First-principles data

- Ir4ZnGa3 in R-3m: r²SCAN calculated band gap 0.00 eV
- Ti3TaCu3 in #160: SevenNet-0 (machine-learned potential) (remark: without LO-TO splitting) highest zone-center phonon 248 cm-1
- Sc2AuGa3 in P3m1, +3.6% shear strain between [0001] and [11-20]: WC calculated band gap 0.00 eV
- ordered Sr0.25Ca0.75Po in #221, +0.5% biaxial strain in the (110) plane: r²SCAN electron effective mass 0.36 m_e
- NbRh in #123: r²SCAN volume 15.6 Å³/atom [experiment: volume 15.38 Å³/atom (diffraction)]
- ordered Nb3Al0.5Ga0.5 in #200: GGA-PBEsol calculated band gap 0.00 eV
- Sb4Te3 in #166, +1.2% uniaxial strain along [0001]: SCAN+rVV10 volume 31.5 Å³/atom [experiment: unstrained Sb4Te3 (R-3m): volume 31.50 Å³/atom (293 K, diffraction)]
- RbKHgSb in #164: r²SCAN volume 38.7 Å³/atom
- Ti4FeAu3 in P4/mmm, -0.75% biaxial strain in the (110) plane: SevenNet-0 (machine-learned potential) energy relative to the unstrained cell 0.731 meV/atom, mean in-plane stress, positive in tension -0.973 GPa
- Y6As2SbBi3 in #12: PET-MAD-S 1.6 (machine-learned potential) (remark: without LO-TO splitting) highest zone-center phonon 174 cm-1
- TaV4Mo in #65: PET-OMat-S (machine-learned potential) formation energy -0.03 eV/atom
- CoNi3Ge2 in #99, +2.4% biaxial strain in the (001) plane, other dimensions held: DFT-LDA calculated band gap 0.00 eV
- Ba2TeSe2 in #139: DFT-LDA electron effective mass 0.41 m_e
- ReSTe in #216, +3% uniaxial strain along [110]: PET-OMAD-S (machine-learned potential) energy relative to the unstrained cell 6.377 meV/atom, uniaxial stress, positive in tension 3.079 GPa
- Al2NbW5 in #65: r²SCAN volume 15.9 Å³/atom
- Cd2CoPtN in P4/mmm: RPA@r2SCAN formation energy 0.20 eV/atom